Calculated properties

DFT-HSE06 gives a substitutional gallium impurity at the zinc site in monoclinic Hg3Zn2Te5 [No. 8] (1 in 6) a calculated largest energy gap near the Fermi level of 0.405 eV and a calculated energy gap between occupied and unoccupied states of 0.000 eV.
r²SCAN+D3(BJ)-ATM predicts that a neutral missing indium atom (next to 4 Se) in tetragonal CuIn5S4Se4 [No. 111] (28-atom cell, from the pure elements) has a formation enthalpy of 3.56 eV.
rev-vdW-DF2 gives TiWMo2Se4Te4 [Cm] a calculated bandgap energy of 0.00 eV.
DFT-r2SCAN predicts that a substitutional lead impurity at the indium site in a sheet of InSbSe3 (25% Pb) (remark: doubtful) has an electron work function of 5.45 eV.
DFT-HSE06 predicts that O substituting for N (site 3 of 3) in Ti4CrN5 [R-3m] (6.67% O) has an electronic density of states near the Fermi level (within about 0.4 eV) of 0.272 states/eV per atom, a spin polarization ratio near the Fermi energy of -22.40 %, a net spin magnetization integrated over the cell of 6.155 μB and a largest local magnetic moment (spin contribution) of 2.514 μB.
r²SCAN+D3(BJ) predicts that trigonal Ti2V4W3(10-11) surface [No. 164] (10.2 Å film) (remark: doubtful) has an electronic density of states near the Fermi level (within about 0.2 eV) of 1.000 states/eV per atom, a spin polarization ratio near the Fermi energy of 1.62 % and a largest local magnetic moment (spin contribution) of 2.224 μB.
r²SCAN+D3(BJ)-ATM predicts that a substitutional zirconium impurity at the calcium site in rhombohedral SrCa3Rh [No. 166] (1 in 21) (remark: doubtful: it includes the strain energy of another functional's geometry) has a ΔE_sub of 0.45 eV.
DFT-PBEsol predicts that a substitutional calcium impurity at the titanium site in C15 TiCo2 [No. 227] (1 in 8) has a ΔE_sub of 2.01 eV.
MS-B86bl gives La6Au3Cd2Cu10Sn9 [P2] (far pair) an electronic density of states near the Fermi level (within about 0.4 eV) of 0.439 states/eV per atom.
r²SCAN+D3(BJ) gives a substitutional antimony impurity at the tin site (site 1 of 2) in trigonal ZrSnS3Se [No. 156] (1 in 6) (remark: doubtful) a net spin magnetization integrated over the cell of 0.126 μB and a largest local magnetic moment (spin contribution) of 0.021 μB.
MACE-MPA-0 (machine-learned potential) gives orthorhombic Ba2MgAs2(100) surface [No. 36] (4.5 Å film) a surface energy of 0.50 J/m².
DFT-HSE06 gives β-ZnMoO4 a unit cell dimension a of 4.704 Å, a b-axis length of 5.772 Å and a lattice constant c of 4.868 Å. In experiments on it, a = 4.699, b = 5.749, c = 4.904 Å (powder X-ray diffraction, on the paper's own axes).
DFT-r2SCAN predicts that hexagonal Nb2NiAl3(10-10) surface [No. 194] (8.9 Å film) has an average nearest-neighbor distance of 2.576 Å, a z_max − z_min of the slab's atomic positions of 7.576 Å and a minimum atomic pair distance r_min of 2.448 Å.
DFT-PBEsol predicts that a substitutional aluminum impurity at the iridium site in tetragonal VIr (1 in 16) has a ΔE_sub of 0.00 eV.
CAM-B3LYP gives a neutral Cl vacancy in KHClI [Pm] (32-atom cell) a calculated largest energy gap near the Fermi level of 5.771 eV, a calculated energy gap between occupied and unoccupied states of 5.771 eV, a net spin magnetization integrated over the cell of 1 μB and a largest local magnetic moment (spin contribution) of 0.314 μB.
DFT (LDA) gives the (010) surface of Ni5Si2 [Cccm] (11.0 Å film) an electron work function of 4.69 eV.